ordered Sc0.5In0.5N (space group No. 164); MACE-MPA-0 (machine-learned potential); elastic constant C44 92.32 GPa
EuPbPd (space group No. 62); PBE+U; net magnetic moment 2.4 μB/atom; vs experiment: saturation moment per atom 2.133 μB (powder, in a saturating field, 3 K, vibrating sample magnetometry at 80 kOe)